Computed values

compound & space group & system & method & remark & result & expt. \\
\hline
TiTa7Al2C6 & P3m1 & - & r²SCAN & - & density of states within about 0.4 eV of the Fermi level 0.244 states/eV per atom & - \\
zinc-blende CdS & F-43m & - & SevenNet-l3i5+D3(BJ) (machine-learned potential) & - & volume 25.2 Å³/atom & volume = 24.81 Å³/atom (diffraction) \\
cubic perovskite SnBaO3 & - & (111)-plane biaxial strain: +2% & GGA-PBEsol & doubtful & calculated smallest direct gap 0.886 eV & unstrained SnBaO3 (cubic perovskite, Pm-3m): smallest direct gap = 3.1 eV (single crystal, optical transmission) \\
rhombohedral GaIn6N2As5 & #160 & - & PET-MAD-S 1.6 (machine-learned potential) & - & shear modulus (Hill average) 29.48 GPa; Young's modulus (Hill average) 77.41 GPa; elastic constant C11 110.2 GPa; elastic constant C12 47.21 GPa; elastic constant C13 41.97 GPa; elastic constant C33 140.5 GPa & - \\
rhombohedral FeBiLaScO6 & #146 & - & SevenNet-l3i5+D3(BJ) (machine-learned potential) & without LO-TO splitting & highest zone-center phonon frequency 603 cm-1 & - \\
tetragonal Mn2CaGe2 & #139 & - & MACE-MPA-0 (machine-learned potential) & - & formation energy -0.38 eV/atom & - \\
PbZnTe2 & R-3m & - & TPSS & - & density of states within about 0.2 eV of the Fermi level 0.142 states/eV per atom & - \\
SnSSe & - & two-dimensional (2D) nanosheet & SevenNet-0 (machine-learned potential) & - & lowest optical phonon at the zone centre (negative if imaginary) 111.5 cm⁻¹ & - \\
rhombohedral KTe2Se6 & #166 & - & PET-MAD-S 1.6 (machine-learned potential) & - & formation energy -0.06 eV/atom & - \\
hexagonal close-packed Li & - & - & GGA-PBEsol & doubtful & transverse speed of sound in a polycrystal 2.872 km/s; elastic Debye temperature 353.4 K & Debye temperature = 355 K (hcp, calorimetric, low-temperature limit); Li (Im-3m): transverse speed of sound = 2.3 km/s (polycrystal, 295 K, ultrasonic pulse-echo) \\
hexagonal CoRu2Mo & #187 & - & LAK & doubtful: it includes the strain energy of another functional's geometry & formation energy 0.23 eV/atom & - \\
trigonal In2NAs & #156 & - & GGA-PBE & - & volume 22.3 Å³/atom & - \\
rhombohedral ordered In0.5Ga0.5P0.5Sb0.5 & #160 & - & GGA-PBEsol & - & volume 27.1 Å³/atom & - \\
VFeC & P3m1 & - & PW91 & - & density of states within about 0.2 eV of the Fermi level 0.907 states/eV per atom; mean Fermi velocity 2.331 10⁵ m/s; spin polarisation near the Fermi level 19.84 %; largest spin moment on one atom 1.084 μB & - \\
orthorhombic MgCaF4 & #31 & - & GGA-PBE & - & density 3.338 g/cm³; mean distance to the nearest neighbour 2.118 Å; lattice constant a 3.569 Å; lattice constant b 5.813 Å; lattice constant c 6.732 Å; mean distance from the Ca site to its 9 nearest neighbours 2.413 Å & - \\
cubic Si4Ge3C & #215 & (111)-plane biaxial strain: +3% & GFN1-xTB (tight binding) & - & density of states within about 0.2 eV of the Fermi level 0.131 states/eV per atom; energy relative to the unstrained cell 20.18 meV/atom; mean in-plane stress, positive in tension 5.300 GPa & - \\
trigonal ordered In0.25Ga0.75N & #156 & - & PET-MAD-S 1.6 (machine-learned potential) & - & volume 12.4 Å³/atom & - \\
cubic LiTa3 & #223 & - & GGA-PBEsol & - & volume 16.8 Å³/atom & - \\
tetragonal SiC3 & #115 & - & HSE & - & calculated smallest direct gap 2.813 eV & - \\
rhombohedral ordered Mg0.5Zn0.5GeO3 & #146 & +2.4% [11-20] uniaxial strain & GGA-PBEsol & - & mean electron effective mass 0.27 m_e & - \\
trigonal Ge5Si & #164 & - & GFN1-xTB (tight binding) & without LO-TO splitting & highest zone-center phonon frequency 315 cm-1 & - \\
rhombohedral Ti2Hf2C3N & #166 & - & PET-OMat-S (machine-learned potential) & - & volume 11.2 Å³/atom & - \\
orthorhombic Ta2Se5 & #65 & - & HSE03 & - & calculated band gap 0.00 eV & - \\
rhombohedral GeTe & - & - & GGA-PBE & - & calculated band gap 0.56 eV & optical gap = 0.8 eV (crystalline, approximate absorption edge, probably Burstein-shifted above the true gap) \\
rhombohedral InY3N4 & #166 & - & LDA & - & density 6.707 g/cm³; mean distance to the nearest neighbour 2.377 Å; lattice constant a 3.398 Å; lattice constant c 32.50 Å; mean distance from the In site to its 6 nearest neighbours 2.357 Å & - \\
Sc2GaN3 & I4/mmm & - & GGA-PBE & - & bulk modulus 194 GPa & - \\
4H-ZnS & P63mc & - & GW (G0W0 from PBE) & - & calculated band gap 3.12 eV & band gap = 3.85 eV (4H) \\
delafossite ScCuO2 & #166 & under an applied pressure of 6 GPa & optB88-vdW & - & density of states within about 0.2 eV of the Fermi level 1.085 states/eV per atom; mean Fermi velocity 1.680 10⁵ m/s & - \\
tetragonal ordered LiTa0.5Nb0.5S3 & #83 & under an applied pressure of 6 GPa & GGA-PBEsol & - & calculated band gap 0.00 eV & - \\
Ta2WRu9 & P4/mmm & +0.5% biaxial strain in the (001) plane & GGA-PBEsol & - & density of states within about 0.4 eV of the Fermi level 1.019 states/eV per atom; energy relative to the unstrained cell 1.082 meV/atom; mean in-plane stress, positive in tension 2.268 GPa & - \\
Ba3HfZr2O9 & P4/mmm & - & MACE-MPA-0 (machine-learned potential) & - & bulk modulus 153 GPa & - \\
orthorhombic ordered SnS0.25Se0.75 & #25 & - & r2SCAN+rVV10 & - & density 5.831 g/cm³; mean distance to the nearest neighbour 2.862 Å; lattice constant a 4.183 Å; lattice constant b 11.89 Å; lattice constant c 4.257 Å; mean distance from the Sn site to its 6 nearest neighbours 2.985 Å & - \\